[HSE06] Cl4CoCu2 (space group No. 121): maximum magnitude of the atomic-sphere moment μ(Co) = 2.59 μ_B
[r2SCAN] Ga2MoZr2 (space group No. 127): free-carrier plasma energy without interband screening = 4.00 eV, minimum unscreened ħω_p over polarizations = 3.58 eV, lowest plasmon excitation energy = 17.57 eV, αs (opaque sample) = 47 %, daylight transmission at 10 nm thickness = 23 %, hyperbolic bandwidth = 0.00 eV
[r2SCAN] AgCa2Ga2 (space group No. 12): Re(ε) at 633 nm = -7.5, ε″(633 nm) = 15
[r2SCAN with spin–orbit coupling] BaWO4 (space group I41/amd): spin-orbit-induced spin splitting in the valence band = 0.00 meV, linear spin-splitting coefficient for holes = 0.00 eV Å, energy separation of the spin-split conduction bands = 0.00 meV, spin-splitting strength α in the conduction band = 0.00 eV Å
[r2SCAN] Mg17Sr2 (space group No. 194): density of states at the Fermi energy = 0.45 per eV per atom
[r2SCAN] F6KNb (space group No. 132): Vzz(K) = 0.67 ×10²¹ V/m², potassium electric field gradient (EFG) asymmetry parameter = 0.00, absolute value of eQV_zz/h at the potassium nucleus = 0.975 MHz, maximum potassium nuclear quadrupole resonance (NQR) frequency = 0.488 MHz, Vzz(Nb) = -1.62 ×10²¹ V/m², niobium electric field gradient (EFG) asymmetry parameter = 0.66
[r2SCAN] Zr6CuSb2 (space group P-62m): bulk modulus K = 119 GPa
[r2SCAN+rVV10] C6H12Cl2GeSe2 (space group No. 36): average volume per atom = 12 Å³/atom [lab value: volume 12.11 Å³/atom (120 K, diffraction)]
[r2SCAN] Ga2O9Se3 (space group No. 176): average Bader charge of Ga = 2.04 e, average Bader charge of Se = 2.11 e, average Bader charge of O = -1.16 e
[r2SCAN with spin–orbit coupling] CrCuInS4 (space group No. 74): MAE density = 0.053 MJ/m³, magnetocrystalline anisotropy energy = 0.044 meV per magnetic atom, spin magnetization μ₀M = 0.18 T
[r2SCAN] MnPt6Ti (space group No. 194): formation energy per atom = -0.7 eV atom⁻¹
[r2SCAN] Ti4TaGe3 (space group I4/mcm): density of states at the Fermi energy including spin-orbit interaction = 0.68 per eV per atom